Compound  Space group  Case  Functional  Remark  Result  experimental value
trigonal InGaP2  P3m1, No. 156  -  PBE+D3  doubtful: it includes the strain energy of another functional's geometry  E_f -0.31 eV atom⁻¹  -
tetragonal Pb2BiTaO6  P4/mmm, No. 123  -  DFT (r2SCAN)  -  cell volume per atom 15.3 Å3/atom  -
SrY2Ta2O9  I4/mmm  at 4 GPa  MACE-MPA-0 (machine-learned potential)  -  cell volume per atom 13.5 Å3/atom  -
La3AlC  Pm-3m  -  DFT (PBE)  -  cell volume per atom 28.6 Å3/atom  -
tetragonal Ba2PbHf3O9  P4/mmm, No. 123  +0.75% isotropic strain within the (110) plane  DFT (PBE)  -  strain energy per atom 1.455 meV/atom; average in-plane normal stress (+ tensile, − compressive) 2.310 GPa  -
trigonal V2SSe2  P-3m1, No. 164  -  PBE+D3(BJ)  -  magnetic moment 0.80 μB/atom  -
rhombohedral BiRuLa2O6  R3, No. 146  under 7.5 GPa pressure  hybrid DFT (HSE06)  -  max. atomic spin moment m_s 0.810 Bohr magnetons  -
In4PAs3  I-42m  -  PW91  -  theoretical bandgap 0.00 eV  -
rhombohedral antimony  -  -1% isotropic strain within the (10-10) plane  vdW-DF-C09  -  strain energy per atom 0.824 meV/atom; average in-plane normal stress (+ tensile, − compressive) -0.632 GPa  -
TaV2ReS8  P2/m  -  DFT (LDA)  -  density of states within about 0.4 eV of the Fermi energy 0.586 states/eV per atom  -
rhombohedral TaWC2  R-3m, No. 166  -3% isotropic strain within the (10-10) plane  DFT (PBEsol)  -  cell volume per atom 10.2 Å3/atom  -
monoclinic Li6NbAsO8  P2, No. 3  uniaxial strain ∥ [010]: +3%  PBE0@PBE  -  theoretical bandgap 5.87 eV  -
orthorhombic Ga2AlAs3  Imm2, No. 44  -1.6% isotropic strain within the (001) plane  GFN1-xTB (tight binding)  -  min. optical phonon freq. at Γ (imag. as negative) 57.49 cm⁻¹  -
rhombohedral Li2Cr3SeO8  R-3m, No. 166  -  DFT (PBEsol)  -  max. atomic spin moment m_s 2.629 Bohr magnetons  -
rhombohedral ScInN2  R-3m, No. 166  uniaxial strain ∥ [0001]: -4.5%  DFT (PBEsol)  -  cell volume per atom 11.5 Å3/atom  -
trigonal tantalum disulfide  P-3m1, No. 164  constrained to the HfS2 lattice  PBE+D3(BJ)  -  density of states within about 0.2 eV of the Fermi energy 0.760 states/eV per atom; average v_F 3.905 10⁵ m/s; polycrystalline shear modulus in the Voigt-Reuss-Hill approximation 24.34 GPa; Young's modulus (Voigt–Reuss–Hill average) 52.95 GPa; C11 94.66 GPa; C12 10.78 GPa  -
Ti3C2Al  P63/mmc  -  DFT (PBE)  -  E_f -0.83 eV atom⁻¹  -
trigonal selenium  P3121, No. 152  +0.75% isotropic strain within the (0001) plane  DFT (LDA)  -  CBM effective mass 0.09 mₑ  -
rhombohedral Co2AgCu2  R-3m, No. 166  +2.4% isotropic strain within the (0001) plane  DFT (PBE)  -  cell volume per atom 13.2 Å3/atom  -
orthorhombic Cu2FeSiTe4  Fmm2, No. 42  -  DFT (PBEsol)  -  max. atomic spin moment m_s 2.767 Bohr magnetons  -
ilmenite-type zinc metagermanate  R-3, No. 148  -  DFT (r2SCAN)  -  bulk modulus K 195 GPa  -
Zn2NI  P3m1  -  vdW-DF-cx  -  min. optical phonon freq. at Γ (imag. as negative) 35.06 cm⁻¹  -
orthorhombic VGeO4  Cmmm, No. 65  -  SevenNet-l3i5 (machine-learned potential)  -  min. optical phonon freq. at Γ (imag. as negative) 161.7 cm⁻¹  -
hexagonal ZrCo6Ge6  P6/mmm, No. 191  +0.8% isotropic strain within the (11-20) plane  PET-OMAD-S (machine-learned potential)  -  cell volume per atom 12.9 Å3/atom  unstrained ZrCo6Ge6 (P6/mmm): volume 13.32 Å³/atom (diffraction)